DFT results

Ba2Pd3Sn (R-3m), Sn-119 Mossbauer data by r2SCAN => Sn Mössbauer isomer shift with respect to CaSnO3 or SnO2 1.63 mm/s, Sn Mössbauer ΔE_Q -0.71 mm/s, electric field gradient V_zz at Sn 8.58 ×10²¹ V/m², EFG asymmetry parameter η at the Sn site 0.00
LiMnFeF6 (P321) by r²SCAN+U => electron occupation of the 3d subshell per manganese atom 5.1, occupied Mn 3d band centre relative to the VBM -1.62 eV, electron occupation of the 3d subshell per iron atom 5.5, occupied Fe 3d band centre relative to the VBM -6.75 eV, electron occupation of the 2p subshell per fluorine atom 5.7, occupied F 2p band centre relative to the VBM -4.21 eV
SnSe (tin monoselenide) (P21/m) by r²SCAN+rVV10 => slope of E_g versus pressure -132 meV/GPa, calculated dE_g/d ln V 3.85 eV, calculated a_V (lowest direct gap) 0.73 eV, K 29.2 GPa [measured: SnSe (GeS-type orthorhombic (Phase I), Pnma): bulk modulus = 39.8 GPa (powder, 300 K, EOS fit to synchrotron XRD P-V data)]
RbTl2ZnCl5 (I4/mcm) by r²SCAN+rVV10 => V/N 27.7 Å^3/atom
Rb2NpPuS4 (P2/m) by r²SCAN+rVV10 => nearest-neighbour Np–S distance 2.82 Å, nearest-neighbour Pu–S distance 2.82 Å, nearest-neighbour Rb–S distance 3.33 Å
Ir3Te8 (R-3) by r²SCAN+rVV10 => bare plasma frequency ω_pl 2.43 eV, root-mean-square Fermi velocity 4.17 ×10⁵ m/s, product of resistivity and mean free path 36.6 ×10⁻¹⁶ Ω m², minimum plasma energy ħω_p 1.66 eV, largest principal value of ω_p 2.73 eV, resistivity × MFP along the best axis 29.6 ×10⁻¹⁶ Ω m²
Ba3CaIr2O9 (P-3m1) by r2SCAN => electron occupation of the 5p subshell per barium atom 5.9, centre of gravity of the occupied Ba 5p states with respect to the Fermi energy -11.95 eV, electron occupation of the 5d subshell per iridium atom 6.3, centre of gravity of the occupied Ir 5d states with respect to the Fermi energy -4.67 eV, electron occupation of the 2p subshell per oxygen atom 5.1, centre of gravity of the occupied O 2p states with respect to the Fermi energy -3.54 eV
C14H28CoN2O16P4 (P-1) by r²SCAN+rVV10 => elastic tensor component C44 3.7 GPa, elastic tensor component C55 14.3 GPa, elastic tensor component C66 16.3 GPa, elastic tensor component C14 -2.6 GPa, elastic tensor component C15 0.6 GPa, elastic tensor component C16 -0.9 GPa
Y6MnAs2 (P-62m) by r²SCAN+rVV10 => size of the As NMR quadrupolar coupling C_Q 13.3 MHz, highest As NQR frequency 6.67 MHz
La6AsTe3S2 (C2/m) by r²SCAN+rVV10 => V/N 30.1 Å^3/atom
C15H13IN2OS (P-1) by r²SCAN with spin–orbit coupling => hole-band spin splitting 0.00 meV, spin-splitting parameter α of the valence band 0.00 eV Å, conduction-electron spin splitting 0.00 meV, SOC-induced spin-splitting parameter α (conduction band) 0.00 eV Å
HfTi2Nb (P4/mmm) by r2SCAN => real relative permittivity (n² − k²) at 633 nm -2.9, Im(ε) at 633 nm 15
Mg4Ag3In (P4/mmm) by r2SCAN => electron occupation of the 4d subshell per silver atom 9.9, centre of gravity of the occupied Ag 4d states with respect to the Fermi energy -5.44 eV, electron occupation of the 5s subshell per indium atom 1.7, centre of gravity of the occupied In 5s states with respect to the Fermi energy -5.89 eV, electron occupation of the 5p subshell per indium atom 3.6, centre of gravity of the occupied In 5p states with respect to the Fermi energy -2.76 eV
MoN2 (molybdenum dinitride) (P63/mmc) by r2SCAN => bulk elastic modulus 349 GPa [measured: MoN2 (3-layer polytype, R3m): bulk modulus = 77 GPa (powder, 300 K, synchrotron XRD in diamond-anvil cell)]
CaAg2CoF6 (P21/c) by r²SCAN+U => elastic tensor component C11 112 GPa, elastic tensor component C12 77.5 GPa, elastic tensor component C13 63.9 GPa, elastic tensor component C22 116 GPa, elastic tensor component C23 58.1 GPa, elastic tensor component C33 118 GPa
RhZnSn4 (I4/mcm) by r2SCAN => electric field gradient V_zz at Sn 4.00 ×10²¹ V/m², EFG asymmetry parameter η at the Sn site 0.80
RbK3(NO3)4 (R32) by r²SCAN shifted to the HSE06 gap => threshold energy for direct absorption of 1 per micrometer 5.62 eV, calculated optical absorption onset relative to E_g 0.51 eV, threshold energy for direct absorption of 10 per micrometer 6.65 eV, α at 589 nm (direct transitions only) 0.00 per μm, ideal solar cell efficiency for a 0.5 μm thick absorber with direct absorption only 0.0 %
Nb4Ga2C (Fd-3m) by r2SCAN => real relative permittivity (n² − k²) at 633 nm -0.26, Im(ε) at 633 nm 24
KHg (P-1) by r2SCAN => density of states at the Fermi level with spin-orbit coupling 0.36 per eV per atom
ScPd4Sb (C2/m) by r2SCAN => density of states at the Fermi level with spin-orbit coupling 0.38 per eV per atom
Nb4AuB2S (P-6m2) by r2SCAN => electric field gradient V_zz at B 0.03 ×10²¹ V/m², electric field gradient V_zz at S 1.80 ×10²¹ V/m², EFG asymmetry parameter η at the S site 0.00, size of the S NMR quadrupolar coupling C_Q 3.01 MHz, highest S NQR frequency 1.51 MHz
C8H10MnN12 (P-1) by r²SCAN with spin–orbit coupling => magnetocrystalline anisotropy constant 0.035 MJ/m³, magnetic anisotropy energy (MAE) 0.068 meV per magnetic atom, net spin magnetization 0.19 T
TiNb2Te4 (C2/m) by r2SCAN => site-projected magnetic moment of Ti 1.11 μ_B
K2UOSe3 (Immm) by r²SCAN+rVV10 shifted to the HSE06 gap => n_a(589 nm) 2.81, n (E ∥ b, λ = 589 nm) 2.19, refractive index for 589 nm light polarised parallel to the c-axis 3.70